First-principles data

triclinic BaAg₂SiS₃Se (space group P1) was studied in r²SCAN, where its formation energy per atom equals -1.05 eV/atom.
monoclinic ordered Ga₀.₂₅Sc₀.₂₅In₀.₅N (space group Cm) was studied in HSE06 (remark: without LO-TO splitting), where its maximum zone-center phonon frequency (no LO-TO splitting) equals 635 cm^-1.
Within r²SCAN, rhombohedral ordered In₀.₂Ga₀.₈Sb (space group R3m) is found to have a lattice parameter a of 4.396 Å, a length of lattice vector c of 53.94 Å, a D_calc of 5.532 g/cc, a mean nearest-neighbour distance of 2.669 Å, a shortest bond length from Ga to its first coordination sphere of 2.648 Å and a d_max from Ga to its first coordination shell of 2.680 Å.
Ga6P3As2Sb (space group Pmm2) was studied in HSEsol, where its computed band gap equals 1.42 eV.
orthorhombic ordered In₀.₇₅Al₀.₂₅P₀.₇₅As₀.₂₅ (space group Amm2) was studied in PET-MAD-S 1.6 (machine-learned potential), where its lattice thermal conductivity at 300 K, averaged over x, y and z equals 27.75 W/m·K and its κ_l,avg (300 K, no isotope scattering) equals 27.85 W/m·K.
Within r²SCAN, cubic TiS₂ (space group Pa3̄) is found to have a softest optical mode frequency at q = 0 (negative if unstable) of -100.5 cm^-1.
tetragonal CsPbBr₃ (space group I4/mcm) ((110) biaxial strain, ε = -0.8%) was studied in MACE-MPA-0 (machine-learned potential), where its V/N equals 41.9 Å³/atom. In the lab, unstrained CsPbBr3 (Pnma) shows a volume of 39.66 Å³/atom (293 K, diffraction).
Y6CoO12 (space group R-3) (on the lattice of Sc6CoO12) was studied in r²SCAN, where its softest optical mode frequency at q = 0 (negative if unstable) equals 119.5 cm^-1.
rhombohedral BiAlO₃ ((112̄0) biaxial strain, ε = +0.8%) was studied in r²SCAN, where its softest optical mode frequency at q = 0 (negative if unstable) equals 71.02 cm^-1, its average high-frequency dielectric constant equals 5.359 and its directionally averaged long-wavelength refractive index equals 2.315.
Ca2Co4B4ON (space group Cmmm) (-2.4% uniaxial strain along [100]) was studied in r²SCAN, where its lattice parameter a equals 4.762 Å, its b lattice parameter equals 10.39 Å, its length of lattice vector c equals 4.894 Å, its D_calc equals 5.338 g/cc, its mean nearest-neighbour distance equals 1.818 Å and its shortest bond length from O to its first coordination sphere equals 1.567 Å.
Within vdW-DF, rhombohedral SrHgC₂O₆ (space group R3̄) (remark: doubtful: it includes the strain energy of another functional's geometry) is found to have a formation energy per atom of -1.74 eV/atom.
Within LDA, tetragonal KNaS (space group P4/nmm) is found to have a computed band gap of 2.39 eV.
tetragonal BaSr₂Hf₃O₉ (space group P4/mmm) was studied in PBE0-1/3, where its computed band gap equals 6.81 eV.
rhombohedral RbScO₂ (space group R3̄m) was studied in optB88-vdW (remark: doubtful), where its hole conductivity effective mass (directional harmonic mean) equals 1.095 m₀.
orthorhombic TaPt (space group Pmma) was studied in HISS (remark: without LO-TO splitting), where its maximum zone-center phonon frequency (no LO-TO splitting) equals 184 cm^-1.
Within PBEsol, monoclinic LaHf₂Cd₃In₆ (space group C2/m) (in the unit cell of LaHf₂Zn₃In₆) is found to have an electronic density of states near the Fermi level (within about 0.4 eV) of 0.344 states/eV per atom.
rhombohedral Cd₂Ni₃Si (space group R3̄m) was studied in HSE06, where its softest optical mode frequency at q = 0 (negative if unstable) equals 111.7 cm^-1.
Within r²SCAN, orthorhombic La₂PtPb₃ (space group Imm2) is found to have a V/N of 30.3 Å³/atom.
rhombohedral AgSiP (space group R3m) was studied in r²SCAN, where its V/N equals 20.6 Å³/atom.
CaAu2In (space group Fm-3m) was studied in r²SCAN, where its lattice parameter a equals 6.984 Å, its D_calc equals 10.70 g/cc and its mean nearest-neighbour distance equals 3.024 Å.
Within HSE06, orthorhombic SrZnPd₄ (space group Cmmm) is found to have a computed band gap of 0.00 eV.
Within TASK, half-Heusler LiZnAs (space group F-43m) (+2% uniaxial strain along [110], other dimensions held) is found to have a computed direct band gap of 1.785 eV. In the lab, unstrained LiZnAs (F-43m) shows a band gap of 1.5 eV (direct).
Within r²SCAN, Os2Se5 (space group C2/m) is found to have a formation energy per atom of 0.13 eV/atom.
Within HSE06, orthorhombic ordered In₀.₅Al₀.₅N (space group Pmn2₁) (+1.6% [010] uniaxial strain) is found to have a computed band gap of 2.12 eV. When In0.5Al0.5N (alloy, wurtzite, P63mc) is measured, the optical gap is 2.56 eV (film, sputtered on sapphire, degenerate n-type 10^20-10^21 cm-3, Burstein-Moss shifted).
Within r²SCAN, orthorhombic HfSnS₄ (space group Pnc2) is found to have an effective mass of electrons of 0.25 m₀.
AgHg2BSe4 (space group I-4) was studied in LDA, where its bulk modulus B_0 equals 70 GPa.
Within HSE06, monoclinic CaGeP₂O₈ (space group C2/m) is found to have a Ge-site bond length averaged over the 6 nearest neighbours of 1.874 Å.
tetragonal ordered Hg₀.₅Zn₀.₅SnSb₂ (space group I4̄) was studied in PET-OMAD-S (machine-learned potential), where its V/N equals 32.5 Å³/atom.
HfIr2In (space group Fm-3m) was studied in LDA, where its electronic density of states near the Fermi level (within about 0.2 eV) equals 0.925 states/eV per atom and its mean carrier speed at the Fermi energy equals 3.223 10⁵ m/s.
monoclinic Ti₂HgI₃Br (space group Cm) was studied in PBEsol, where its formation energy per atom equals -0.86 eV/atom.
Within HSE06, Nb4CN (space group C2/m) (remark: doubtful: it includes the strain energy of another functional's geometry) is found to have a formation energy per atom of -0.81 eV/atom.
trigonal Ga₂AlPAs₂ (space group P3m1) was studied in r²SCAN, where its formation energy per atom equals -0.54 eV/atom.